When Cd3Se2S (Cc) is calculated with DFT (r2SCAN), the shear modulus of elasticity is 16 GPa and the Young's modulus is 43 GPa. We ran r2SCAN+rVV10 on Cd5Se4S (Imm2, no. 44) and found that its shear modulus of elasticity is 15 GPa and its Young's modulus is 41 GPa. We ran DFT (r2SCAN) on Nd2Pt3Sn5 intermetallic (Cmc21, no. 36) and found that its shear modulus of elasticity is 44 GPa and its Young's modulus is 115 GPa. When PaSc3Os4 intermetallic (P4/mmm, no. 123) is calculated with DFT (r2SCAN), the shear modulus of elasticity is 75 GPa and the Young's modulus is 199 GPa. We ran DFT (r2SCAN) on chromium titanium sulfide (Cr2TiS4) (C2/m, no. 12) and found that its shear modulus of elasticity is 55 GPa and its Young's modulus is 133 GPa. We ran DFT (r2SCAN) on Mg2CdZnSe4 (I-42m) and found that its shear modulus of elasticity is 19 GPa and its Young's modulus is 52 GPa. When La3Mg7Tl4 (C2/m) is calculated with DFT (r2SCAN), the shear modulus of elasticity is 30 GPa and the Young's modulus is 74 GPa. When Li4Ni3Ti3Sb2O16 (C2, no. 5) is calculated with r2SCAN+U, the shear modulus of elasticity is 65 GPa and the Young's modulus is 165 GPa. Experiment gives MgZn2 (P63/mmc) a shear modulus of 32.6 GPa (single crystal, Hill average of measured single-crystal elastic constants) and a Young's modulus of 68.65 GPa (hexagonal Laves, polycrystal). We ran r2SCAN+rVV10 on η-MgZn2 (P63/mmc) and found that its shear modulus of elasticity is 44 GPa and its Young's modulus is 112 GPa. We ran r2SCAN+rVV10 on scandium beryllium arsenide (ScBe3As3) (R-3, no. 148) and found that its shear modulus of elasticity is 60 GPa and its Young's modulus is 144 GPa. We ran DFT (r2SCAN) on HfZr2Cu intermetallic (Cmcm, no. 63) and found that its shear modulus of elasticity is 31 GPa and its Young's modulus is 85 GPa. When Pr7Hg3 intermetallic (P63mc, no. 186) is calculated with DFT (r2SCAN), the shear modulus of elasticity is 12 GPa and the Young's modulus is 34 GPa.